delta′-NbN in P63/mmc, at 5 GPa | PET-OMAD-S (machine-learned potential) | C44 200.6 GPa | Poisson's ratio (Hill) 0.261 | longitudinal wave velocity of the polycrystalline aggregate 8.016 km s⁻¹ | transverse sound velocity vt of the polycrystalline aggregate 4.558 km s⁻¹ | Debye temperature (elastic) 693.8 K; vs lab value: NbN (hexagonal epsilon-NbN, P63/mmc) at ambient pressure: Poisson's ratio 0.272 (ceramic, 300 K, ultrasonic interferometry), longitudinal speed of sound 8.77 km/s (ceramic, 300 K, ultrasonic interferometry), transverse speed of sound 4.91 km/s (ceramic, 300 K, ultrasonic interferometry), Debye temperature 738 K (ceramic, 300 K, from elastic constants, ultrasonic interferometry)
Ga3AlPAs3 in P3m1, trigonal, +1% (0001) biaxial strain | PET-OMat-S+D3(BJ) (machine-learned potential) | lowest optical phonon frequency at Γ (imaginary shown as negative) 47.67 cm⁻¹
Mo3Ag in Cmmm, orthorhombic | SCAN | D(E) averaged from about 0.2 eV below to about 0.2 eV above EF 0.600 states/eV per atom | ⟨vF⟩ 6.140 10⁵ m/s
CrB-type nickel monoboride | HISS | lowest optical phonon frequency at Γ (imaginary shown as negative) 206.0 cm⁻¹